hexagonal Cu3Zn (space group P-6m2, no. 187)
functional: rSCAN
energy of formation: -0.02 eV/atom
observed: Cu3Zn (phase not stated): formation enthalpy -30.1 kJ/mol (298 K)

cubic Li4HF3 (space group Pm-3m, no. 221)
functional: PET-MAD-S 1.6 (machine-learned potential)
remark: without LO-TO splitting
top optical phonon: 970 cm-1

PbB2SeS3 (space group C2)
functional: RPA@r²SCAN
energy of mixing from PbB2Se4 and PbB2S4 in the I422 structure: 7.111 meV/atom

Cu (space group Fm-3m), -2% uniaxial strain along [001]
functional: GGA-PBEsol
volume: 11.3 Å³/atom
observed: unstrained Cu (Fm-3m): volume 11.83 Å³/atom (diffraction)

trigonal Mg2CdP2 (space group P3m1, no. 156)
functional: PET-OMAD-S (machine-learned potential)
shear modulus (Hill average): 25.08 GPa
Young's modulus (Hill average): 66.49 GPa
elastic constant C11: 111.2 GPa
elastic constant C12: 58.68 GPa
elastic constant C13: 33.51 GPa
elastic constant C33: 102.5 GPa

orthorhombic HfZrCo2Zn (space group Imm2, no. 44), +2.25% [010] uniaxial strain
functional: HSE
volume: 15.5 Å³/atom

CeNI (space group P4/nmm)
functional: TASK
remark: doubtful
mean electron mass: 6.70 m_e

MgIn2SnAs4 (space group I-42m)
functional: LDA
bulk modulus: 56 GPa

trigonal CaMg2PAs (space group P3m1, no. 156)
functional: PET-OMat-S (machine-learned potential)
bulk modulus: 52 GPa

tetragonal CaZnGa2Al (space group I-4m2, no. 119), ε_biax = +1.5% in the (001) plane
functional: r²SCAN
lowest optical phonon at the zone centre (negative if imaginary): 81.70 cm⁻¹

orthorhombic InGa6As5Sb2 (space group Imm2, no. 44), ε_biax = +2% in the (001) plane
functional: r²SCAN
lowest optical phonon at the zone centre (negative if imaginary): 37.90 cm⁻¹

cubic ScMnNiPt (space group F-43m, no. 216)
functional: r²SCAN
remark: without LO-TO splitting
top optical phonon: 255 cm-1

tetragonal Hf4PbGeAs6 (space group I-42m, no. 121)
functional: r²SCAN
volume: 19.8 Å³/atom

monoclinic Ta2GaB (space group Cm, no. 8)
functional: HISS
calculated band gap: 0.00 eV

Cu2HgPbSe2Te2 (space group Fmm2)
functional: r²SCAN+rVV10
density of states within about 0.2 eV of the Fermi level: 0.257 states/eV per atom

tetragonal TaNbIn (space group I4mm, no. 107)
functional: HSE12s
density of states within about 0.2 eV of the Fermi level: 0.557 states/eV per atom
mean Fermi velocity: 4.827 10⁵ m/s

orthorhombic TiNiB4 (space group Cmmm, no. 65)
functional: WC
calculated band gap: 0.00 eV

orthorhombic K2Li2TiS4 (space group C222, no. 21)
functional: LDA
energy of formation: -1.56 eV/atom

rhombohedral CsKBrI (space group R3m, no. 160), +1% [0001] uniaxial strain
functional: r²SCAN
static permittivity: 5.2

monoclinic CoNi3Cu2 (space group P2/m, no. 10)
functional: r²SCAN
lattice constant a: 4.287 Å
lattice constant b: 2.488 Å
lattice constant c: 6.112 Å
density: 9.227 g/cm³
mean distance to the nearest neighbour: 2.455 Å
β of the conventional cell: 91.51 °

AgIn2AlF6 (space group Fm-3m)
functional: WC
mean electron mass: 0.54 m_e

trigonal RbNaZn2P2 (space group P-3m1, no. 164)
functional: GGA-PBEsol
calculated smallest direct gap: 0.883 eV

VSnS2Te2 (space group P3m1)
functional: r²SCAN+D3(BJ)
remark: without LO-TO splitting
top optical phonon: 351 cm-1

rhombohedral Na3HgF6 (space group R3, no. 146), at 8 GPa
functional: PET-MAD-S 1.6 (machine-learned potential)
remark: without LO-TO splitting
top optical phonon: 478 cm-1

trigonal HfSi5C4Ge2 (space group P3m1, no. 156)
functional: LAK
energy of formation: 0.21 eV/atom

AuGeP (space group R3m)
functional: BEEF-vdW
elastic Debye temperature: 244.9 K

tetragonal CaCu2Zn2B (space group P4/mmm, no. 123)
functional: GGA-PBEsol
energy of formation: -0.05 eV/atom

Ag2CdSnSe4 (space group Pm)
functional: GGA-PBEsol
energy of formation: -0.25 eV/atom
observed: Ag2CdSnSe4 (orthorhombic, Cmc21): formation enthalpy -0.3897 eV/atom (298 K, EMF)

orthorhombic BaLaNi2Ru2Ge4 (space group C222, no. 21)
functional: GGA-PBEsol
elastic Debye temperature: 322.7 K

cubic ScAuZnAl (space group F-43m, no. 216)
functional: GGA-PBEsol
density of states within about 0.2 eV of the Fermi level: 0.296 states/eV per atom
mean Fermi velocity: 8.037 10⁵ m/s
shear modulus (Hill average): 35.28 GPa
Young's modulus (Hill average): 95.86 GPa
elastic constant C11: 134.8 GPa
elastic constant C12: 102.2 GPa

orthorhombic PdZn3 (space group Cmcm, no. 63)
functional: r²SCAN
electron-phonon coupling constant λ: 0.476
electrons' mean free path at 300 K: 10.22 nm

orthorhombic Ba2MgAu (space group Amm2, no. 38)
functional: MACE-MPA-0 (machine-learned potential)
shear modulus (Hill average): 8.89 GPa
Young's modulus (Hill average): 23.17 GPa
Poisson's ratio (Hill average): 0.303
longitudinal speed of sound in a polycrystal: 2.410 km/s
transverse speed of sound in a polycrystal: 1.281 km/s
elastic Debye temperature: 126.7 K